Calculations on HfSeS [P-3m1] with TASK yield a calculated minimum direct band gap of 1.771 eV. With HSE06 hybrid DFT, we obtain for PbZn<sub>2</sub>S<sub>3</sub> [P3m1] a calculated minimum direct band gap of 2.074 eV and a reciprocal of the direction-averaged inverse hole effective mass of 0.594 m₀. Calculations on Sr<sub>5</sub>N<sub>2</sub>Se<sub>2</sub> [C2/m] with HSE06 hybrid DFT yield a calculated minimum direct band gap of 1.700 eV and a reciprocal of the direction-averaged inverse hole effective mass of 1.647 m₀. With DD-PBE0, we obtain for Li<sub>2</sub>Ti<sub>7</sub>Nb<sub>6</sub>O<sub>30</sub> [P3] (-4.5% uniaxial strain along [1-100]) a calculated minimum direct band gap of 4.161 eV. Calculations on Na<sub>6</sub>SnS<sub>4</sub> [P6<sub>3</sub>mc] with r2SCAN meta-GGA yield a calculated minimum direct band gap of 1.764 eV. With HSE06 hybrid DFT, we obtain for Y<sub>2</sub>GaInN<sub>4</sub> [Cmmm] (on the lattice of Y2ScInN4) a calculated minimum direct band gap of 0.868 eV. Calculations on Mg<sub>2</sub>ZrTiO<sub>6</sub> [P4/mmm] with GW (G0W0 from r2SCAN) yield a calculated minimum direct band gap of 2.171 eV. With SG4, we obtain for BaSr<sub>3</sub>Ti<sub>4</sub>O<sub>12</sub> [Amm2] (on the lattice of BaSr3Zr4O12) a calculated minimum direct band gap of 1.782 eV. When Ba0.25Sr0.75TiO3 (alloy, Pm-3m) is measured, the band gap is 3.4 eV (film, UV-vis spectrophotometry). Calculations on In<sub>2</sub>Ga<sub>2</sub>B<sub>4</sub>AsP<sub>7</sub> [P1] (P1 order with 17% unlike pairs) with GW (G0W0 from HSE06) (remark: doubtful: a label or description may not fit the structure that was computed) yield a calculated minimum direct band gap of 1.057 eV. With r2SCANh, we obtain for MgSnSi<sub>2</sub>O<sub>6</sub> [R-3] a calculated minimum direct band gap of 3.703 eV. Calculations on PbZnSeTe [Cc] with HSE06 hybrid DFT yield a calculated minimum direct band gap of 1.752 eV. Calculations on Ba<sub>2</sub>Lu<sub>2</sub>O<sub>5</sub> [P4/mmm] (at 20 GPa) with HSE06 hybrid DFT yield a calculated minimum direct band gap of 3.755 eV, a Voigt–Reuss–Hill shear modulus of 52.94 GPa, a polycrystalline Young's modulus (Hill) of 144.3 GPa, an elastic tensor component C<sub>11</sub> of 297.6 GPa, an elastic tensor component C<sub>12</sub> of 224.9 GPa and an elastic tensor component C<sub>13</sub> of 117.1 GPa. Calculations on Be2AlGaSi2As6 [P1] with GGA-PBEsol yield a calculated minimum direct band gap of 1.144 eV. With SOGGA11, we obtain for diindium selenide [Pn-3m] a calculated minimum direct band gap of 0.800 eV. Calculations on In<sub>5</sub>PAs<sub>4</sub> [Imm2] (+1.5% biaxial strain in the (100) plane) with PBEsol0 (remark: doubtful: the k-mesh, or the interpolation on it, may be too coarse) yield a calculated minimum direct band gap of 0.831 eV. With HSE06 hybrid DFT, we obtain for Rb<sub>2</sub>KNb<sub>3</sub>O<sub>9</sub> [P3m1] (at 6 GPa) a calculated minimum direct band gap of 3.959 eV and a median optical transition energy of 9.362 eV. Calculations on CsRb<sub>3</sub>P<sub>2</sub>Br<sub>10</sub> [Pmm2] (at 1 GPa) with HSE06 hybrid DFT yield a calculated minimum direct band gap of 3.335 eV and a reciprocal of the direction-averaged inverse hole effective mass of 1.571 m₀. With DFT-LDA, we obtain for monoclinic germanium monoarsenide a calculated minimum direct band gap of 0.273 eV. Experimentally, it has a band gap of 0.8 eV (monoclinic layered, single crystal, 77 K, scanning tunnelling spectroscopy). Calculations on LaInOSe<sub>2</sub> [P4/nmm] with HSE06 hybrid DFT yield a calculated minimum direct band gap of 1.837 eV. With HSE06 hybrid DFT, we obtain for Pb<sub>2</sub>SnTiO<sub>6</sub> [Fm-3m] (+2.25% biaxial strain in the (001) plane, other dimensions held) a calculated minimum direct band gap of 3.470 eV. Calculations on magnesium aluminium oxide spinel (-1.5% biaxial strain in the (110) plane) with r2SCANh yield a calculated minimum direct band gap of 7.201 eV. Calculations on Li6TaBiO8 [Fmm2] (-1% uniaxial strain along [010]) with M06-HF yield a calculated minimum direct band gap of 10.26 eV. With DFT-LDA, we obtain for orthorhombic perovskite potassium metaniobate (at 10 GPa) a calculated minimum direct band gap of 2.554 eV. With HSE06 hybrid DFT, we obtain for InSeO3F [P-1, No. 2] (keeping the ScSeO3F lattice) a calculated minimum direct band gap of 4.930 eV and a median optical transition energy of 10.14 eV.